[r²SCAN] Ca3La2Ag3NbF18 (Pm): energy of formation = -3.4 eV per atom
[r2SCANh] gallium orthoniobate (C2/m): energy of formation = -2.6 eV per atom
[r²SCAN] Sr4LaO(BO3)3 (Cm): energy of formation = -3.2 eV per atom
[r²SCAN] GdNiZn (P-62m): energy of formation = -0.4 eV per atom
[HSE] Zn2AlO2N (Imm2): energy of formation = -1.5 eV per atom
[HSE] SrHf(BO3)2 (R-3): energy of formation = -3.1 eV per atom
[r²SCAN] HfTiO4 (P21212): energy of formation = -3.5 eV per atom [experimental value: HfTiO4 (orthorhombic alpha-PbO2 type, disordered, Pbcn): formation enthalpy = -2034 kJ/mol (powder, 298 K, oxide-melt solution calorimetry with tabulated oxide enthalpies)]
[r2SCAN+rVV10] Bi3InTe6 (R-3m): energy of formation = -0.3 eV per atom
[r2SCANh] ordered Hg0.25Cd0.75Te (P-43m): energy of formation = -0.5 eV per atom
[r²SCAN] Y5Re2O12 (C2/m): energy of formation = -3.2 eV per atom
[r2SCAN+rVV10] Sr5Cu2O8 (I4/mmm): energy of formation = -2.3 eV per atom
[r²SCAN] indium trifluoride (Cmcm): energy of formation = -2.8 eV per atom [experimental value: InF3 (R-3c): formation enthalpy = -1189.9 kJ/mol (298 K)]
[B3LYP] La16Bi15InO48 (R3): energy of formation = -2.4 eV per atom
[r2SCAN+rVV10] La5C2I9 (P-1): energy of formation = -1.5 eV per atom
[r2SCAN+rVV10] Sn2Sb2Te5 (P-3m1): energy of formation = -0.2 eV per atom
[r2SCAN+rVV10] Li5Cu2Ge2 (P-3m1): energy of formation = -0.3 eV per atom
[r²SCAN] FeAl3Si2 (Pbcn): energy of formation = -0.1 eV per atom
[r²SCAN] Zr3GaN (Cmcm): energy of formation = -1.2 eV per atom
[r2SCAN+rVV10] Co2AsTe2 (P63/mmc): energy of formation = -0.2 eV per atom
[r2SCAN+rVV10] TlPd2Te3 (P-3m1): energy of formation = -0.4 eV per atom
[r²SCAN] CaPr2Ta2N6 (I4/mmm): energy of formation = -1.5 eV per atom
[r2SCAN+rVV10] monoclinic diarsenic triselenide: energy of formation = -0.1 eV per atom [experimental value: formation enthalpy = -85.9 kJ/mol (at 298 K, by fluorine combustion calorimetry)]
[r²SCAN] bismuth nickel oxide (P2_1/c): energy of formation = -1.1 eV per atom
[r²SCAN] ordered GaSb0.125As0.875 (F-43m): energy of formation = -0.4 eV per atom
[r²SCAN] Ir16Ga48Cl (Fmmm), non-spin-polarized: energy of formation = -0.4 eV per atom
[r2SCAN+rVV10] Zn4B6O12Se (I-43m): energy of formation = -2.3 eV per atom
[HSE] ZrSnO4 (Cmmm): energy of formation = -2.6 eV per atom
[r2SCAN+U] Ga7Ti8IrF48 (P-1): energy of formation = -3.2 eV per atom
[r²SCAN] sodium metagermanate (Cmc2_1): energy of formation = -1.9 eV per atom
[r2SCAN+rVV10] Zn2(BO3)(OH) (P2_1): energy of formation = -1.9 eV per atom [experimental value: formation enthalpy = -3030 kJ/mol for Zn4B2H2O8 (powder, solution calorimetry in hydrochloric acid)]
[r2SCAN+rVV10] YAg4Cd8 (I4/mmm): energy of formation = -0.1 eV per atom
[r2SCAN+rVV10] Ga4Al4SnSb6Te (F-43m), non-spin-polarized: energy of formation = -0.2 eV per atom